Q: What does r²SCAN+rVV10 give for the (010) Cu2HgSiS4 surface (Pmn21, orthorhombic)?
A: The VBM depth below vacuum is 5.33 eV.

Task: estimate the r2SCAN meta-GGA result for the (010) Cu2CdSiSeS3 surface (Pmn21, orthorhombic).
Answer: VBM depth below vacuum 5.22 eV

Q: What does r2SCAN meta-GGA give for the (110) K2LiVO4 surface (C2/m, monoclinic)?
A: The VBM depth below vacuum is 5.13 eV.

Q: What does r2SCAN meta-GGA give for the (10-1) MgTiN2 surface (P2/c, monoclinic)?
A: The VBM depth below vacuum is 4.42 eV.

Task: estimate the r2SCAN meta-GGA result for the (001) Ra2IrO5 surface (Pnma, orthorhombic).
Answer: VBM depth below vacuum 3.14 eV

Task: estimate the r²SCAN+rVV10 result for the (102) surface of HgCd3Te4 (I-42m).
Answer: VBM depth below vacuum 5.39 eV

Q: What does r²SCAN+rVV10 give for the (10-1) surface of CdSbSe2Cl (C2/m)?
A: The VBM depth below vacuum is 5.92 eV.

Task: estimate the r2SCAN meta-GGA result for the (010) Mg2GeSiN4 surface (Pmn21, orthorhombic).
Answer: VBM depth below vacuum 4.53 eV

Q: What does r²SCAN+rVV10 give for the (100) pyrite-type CdS2 surface?
A: The VBM depth below vacuum is 5.23 eV.

Q: What does r²SCAN+rVV10 give for the (0001) Li2CeP2 surface (P-3m1, trigonal)?
A: The VBM depth below vacuum is 3.85 eV.

Task: estimate the r²SCAN+rVV10 result for the (110) AgPS3 surface (C2/m, monoclinic).
Answer: VBM depth below vacuum 6.00 eV

Task: estimate the r²SCAN+rVV10 result for the (001) Ag2CrO4 surface (Pnma, orthorhombic) (non-spin-polarized).
Answer: VBM depth below vacuum 6.30 eV

Task: estimate the r²SCAN+rVV10 result for the (001) Sr4As2O surface (I4/mmm, tetragonal).
Answer: VBM depth below vacuum 3.24 eV

Task: estimate the r2SCAN meta-GGA result for the (20-1) Bi2(SO4)3 surface (C2/c, monoclinic).
Answer: VBM depth below vacuum 8.23 eV

Q: What does r2SCAN meta-GGA give for the (100) surface of Zn2VN3 (Cmc21)?
A: The VBM depth below vacuum is 5.43 eV.

Experimentally, the (110) surface of TiO2 (P42/mnm) has an ionisation energy of 7.67 eV (single crystal, (110) face, UPS work function plus XPS valence-band edge).
Task: estimate the r2SCAN meta-GGA result for the (110) face of rutile (TiO2).
Answer: VBM depth below vacuum 7.60 eV

Q: What does r2SCAN meta-GGA give for the (001) face of lisiguangite (BiCuPtS3)?
A: The VBM depth below vacuum is 5.13 eV.

Q: What does r²SCAN+U give for the (110) trirutile NiTa2O6 surface?
A: The VBM depth below vacuum is 7.43 eV.

Q: What does r²SCAN+rVV10 give for the (110) surface of BrF5 (Cmc21)?
A: The VBM depth below vacuum is 9.63 eV.

Q: What does r2SCAN meta-GGA give for the (100) Li2ZnF4 surface (C2/m, monoclinic)?
A: The VBM depth below vacuum is 8.17 eV.

Q: What does r2SCAN meta-GGA give for the (10-1) K2HfTe3 surface (C2/m, monoclinic)?
A: The VBM depth below vacuum is 4.69 eV.

Task: estimate the r2SCAN meta-GGA result for the (102) BeAl2SiN4 surface (I-42m, tetragonal).
Answer: VBM depth below vacuum 5.33 eV

Task: estimate the r2SCAN meta-GGA result for the (11-20) Mg4ZnS5 surface (R3m, rhombohedral).
Answer: VBM depth below vacuum 6.34 eV

Task: estimate the r²SCAN+rVV10 result for the (0001) surface of AlSiTe (R-3m).
Answer: VBM depth below vacuum 5.12 eV